At the DFT-PBE level, a (101)-oriented surface of tetrataenite (NiFe) (12.3 Å thin film) shows an electronic DOS in a window of about ±0.2 eV centered on the Fermi energy of 0.820 states/eV per atom, a spin polarization near the Fermi level of -57.56 % and a max. atomic spin moment ms of 2.816 Bohr magnetons.
According to PET-OMat-S (machine-learned potential), neutral antisite Ni on the Sn sublattice (Ni_Sn) in Ni3Sn (#194) (supercell of 24 atoms, under nickel-rich conditions) has a defect formation enthalpy ΔHf of 0.7 eV.
According to DFT-PBE, Mg4SnPbO8 (#216) (remark: doubtful) has an average ε∞ of 4.913 and a long-wavelength index of refraction (isotropic average) of 2.216.
At the HSE06@PBE level, a zinc-blende SiGe(110) slab (H-passivated thin film, t = 9.8 Å) shows a calculated bandgap energy of 1.7 eV. In the lab, Si0.5Ge0.5 (alloy, amorphous) shows an optical gap of 1.43 eV (film, hydrogenated a-Si,Ge:H, about 50 at.% Ge, magnetron sputtered, Tauc plot).
At the DFT-HSE06 level, Al4As3P (P-43m) shows a calculated bandgap energy of 2.0 eV.
According to revPBE, IrGa3 (#136) has a volume of 19 Å^3/atom.
According to PBE0@PBE, Ga3AlP4 (P3m1) has a calculated largest Eg near the Fermi energy of 2.894 eV and a calculated HOMO-LUMO energy gap ΔEHL of 2.894 eV.
According to HSE06@PBE, a m-HfO2(010) slab (7.8 Å thin film) has a calculated direct gap Eg,dir of 3.411 eV. In experiments on bulk HfO2 (monoclinic, P21/c), the smallest direct gap is 5.61 eV (powder, 300 K, diffuse reflectance).
At the DFT (LDA) level, a sheet of ZrS2 (P-3m1) (1 layer) shows a calculated bandgap energy of 1.0 eV. Experimentally, bulk ZrS2 (P-3m1) has a band gap of 1.82 eV.
At the DFT-PBEsol level, InAlSb2 (#122) shows a modulus of rigidity (Hill average) of 24.77 GPa, a Hill Young's modulus EH of 63.46 GPa, an elastic stiffness constant C11 of 70.77 GPa, an elastic stiffness constant C12 of 36.94 GPa, an elastic stiffness constant C13 of 37.06 GPa and an elastic stiffness constant C33 of 70.83 GPa.
At the rigid-ion Morse (force field) level, a Mg3ZnO4(010) slab (#12) (4.5 Å thin film) shows a specific surface energy of 2.0 J m-2.
According to DFT-PBE, a (100)-oriented surface of rutile (TiO2) (11.5 Å thin film) has an electron affinity of 5.5 eV. As measured, TiO2 (rutile, P42/mnm) has an electron affinity of 3.9 eV (approximate).
At the PET-OMAD-S+D3(BJ) (machine-learned potential) level, B4Al4P6SbAs (Imm2) shows a compression modulus of 106 GPa.
According to MACE-MPA-0 (machine-learned potential), Pb5S4Se (#12) has a modulus of rigidity (Hill average) of 24.00 GPa, a Hill Young's modulus EH of 61.78 GPa, a Hill-averaged Poisson ratio of 0.287, a polycrystalline longitudinal sound velocity of 3.293 km s⁻¹, a transverse sound velocity vt of the polycrystalline aggregate of 1.799 km s⁻¹ and a θD from the mean sound velocity of 197.1 K.
According to DFT-PBE, In5P3As2 (#119) has a lattice constant a of 4.279 Å, a cell length c of 30.19 Å, a volumetric mass density of 4.907 g/cm^3, an average nearest-neighbor distance of 2.612 Å and a minimum atomic pair distance r_min of 2.592 Å.
According to r2SCAN+rVV10, a MgSnN2(11-20) slab (#160) (5.1 Å thin film) has an ionization energy of 5.1 eV.
According to DFT-PBE, Sn3GeSi2N8 (#44) has a calculated largest Eg near the Fermi energy of 0.953 eV and a calculated HOMO-LUMO energy gap ΔEHL of 0.953 eV.
At the HSE06@PBE level, Zn2HfO4 (#227) shows a calculated bandgap energy of 4.5 eV.
According to DFT-r2SCAN, the (001) surface of In (I4/mmm) (11.4 Å film) (remark: doubtful) has an electronic DOS in a window of about ±0.2 eV centered on the Fermi energy of 0.585 states/eV per atom.
At the DFT-PBEsol level, a CdZnO2(010) slab (#26) (12.0 Å thin film) shows a specific surface energy of 0.9 J m-2.
At the DFT-PBEsol level, ZnPt (#198) shows a lattice constant a of 4.851 Å, a volumetric mass density of 15.16 g/cm^3, an average nearest-neighbor distance of 2.545 Å and a minimum atomic pair distance r_min of 2.545 Å.
According to DFT-PBEsol, GeSiO4 (#65) has a lattice constant a of 6.084 Å, a length of lattice vector b of 6.141 Å, a cell length c of 2.795 Å, a volumetric mass density of 5.239 g/cm^3, an average nearest-neighbor distance of 1.815 Å and an average distance from Si to its 6 nearest neighbors of 1.805 Å.
According to DFT-r2SCAN, a (110) film of AgPb (t ≈ 13 Å, outermost Ag atoms replaced with Hg) has an electronic DOS in a window of about ±0.2 eV centered on the Fermi energy of 0.486 states/eV per atom.
According to DFT-PBEsol, a wurtzite MgO(11-20) slab (9.9 Å thin film) has an electron affinity of 2.6 eV. When MgO (Fm-3m) is measured, the electron affinity is 1 eV.
At the DFT (LDA) level, a neutral Si vacancy defect (Vac_Si) in Co3NiSi8 (#221) (24-atom simulation cell, with respect to the elemental phases) (remark: doubtful: it includes the strain energy of another functional's geometry) shows a defect formation enthalpy ΔHf of 2.9 eV.
At the DFT-PBEsol level, a neutral native Y interstitial (Y_i) in YScTa2O8 (#3) (calculated in a cell of 24 atoms) shows a max. displacement of host atoms of 0.635 Å.
At the optB88-vdW level, a body-centered cubic Ta(110) slab (13.9 Å thin film) (remark: doubtful: it includes the strain energy of another functional's geometry) shows a specific surface energy of 2.6 J m-2. Experimentally, Ta (bcc, Im-3m) has a mean surface energy of 2.8 J/m².
According to HSE06@PBE, GaAlN2 (#156) has a calculated bandgap energy of 4.2 eV.
At the r2SCAN+rVV10 level, Sb on the Ge site (Sb_Ge) (site 7 of 11) in Ge11Si (#1) (substituted fraction x = 1/22) (remark: doubtful: it includes the strain energy of another functional's geometry) shows a substitution energy of 0.8 eV.
According to DFT-PBE, a CdHgZnSe3(11-20) slab (#156) (4.3 Å thin film) has a specific surface energy of 0.1 J m-2.
At the optB86b-vdW level, neutral antisite Si on the C sublattice (Si_C) (site 3 of 3) in GeSi3C3Sn (#156) (calculated in a cell of 32 atoms) shows an electronic DOS in a window of about ±0.4 eV centered on the Fermi energy of 0.144 states/eV per atom.
At the PET-OMat-S (machine-learned potential) level, an InScO3(001) slab (#12) (13.3 Å thin film) shows a specific surface energy of 0.7 J m-2.